| Compound | Symmetry | System | Functional | Result | observed |
|---|---|---|---|---|---|
| RhCo₄Al₇ | #47 | - | PBE | formation energy -0.35 eV per atom | - |
| alpha-Ga2O3 | R-3c | +2.4% uniaxial strain along [11-20] | PET-OMAD-S (machine-learned potential) | volume 9.8 Å³ per atom | unstrained Ga2O3 (C2/m): volume = 10.44 Å³/atom (273 K, diffraction) |
| Mo₂Co₃Pt₃ | #47 | - | PBEsol | density 15.02 g/cm³; mean distance to the nearest neighbour 2.594 Å; lattice constant a 3.659 Å; lattice constant b 3.818 Å; lattice constant c 7.550 Å; mean distance from the Pt site to its 12 nearest neighbours 2.664 Å | - |
| zincblende hafnium(IV) carbide | #216 | - | PBEsol | lattice constant a 4.995 Å; density 10.15 g/cm³; mean distance to the nearest neighbour 2.163 Å; shortest distance from Hf to its first shell of neighbours 2.163 Å; longest distance from Hf to its first shell of neighbours 2.163 Å | HfC (face-centred cubic, Fm-3m): density = 12.7 g/cm³ (theoretical density) |
| Hg₂SeTe | #160 | - | Stillinger-Weber (force field) | bulk modulus 46 GPa | - |
| SrCaPb2O6 | I-42m | on the lattice of SrCaSn2O6 | LDA | hole mass (harmonic mean over directions) 0.631 m_e | - |
| Ga₄SbAs₃ | #215 | uniaxial strain ε = +3% along [110] | GFN1-xTB (tight binding) | volume 25.6 Å³ per atom | - |
| MgHfTiO₅ | #38 | uniaxial strain ε = -2.4% along [001] | SevenNet-0 (machine-learned potential) | volume 12.5 Å³ per atom | - |
| Rb₂AgInCl₆ double perovskite | #225 | - | PBE | theoretical smallest direct gap 0.881 eV | - |
| niobium disilicide | #63 | - | SevenNet-l3i5 (machine-learned potential) | volume 15.2 Å³ per atom | NbSi2 (P6222): volume = 14.60 Å³/atom (diffraction) |
| MgSi₂ | #166 | uniaxial strain ε = -0.8% along [0001] | CHGNet 0.3.0 (machine-learned potential) | energy relative to the unstrained cell 0.315 meV/atom; uniaxial stress, positive in tension -0.620 GPa | - |
| Sc₂AgSn | #216 | - | PBEsol | theoretical band gap 0.00 eV | - |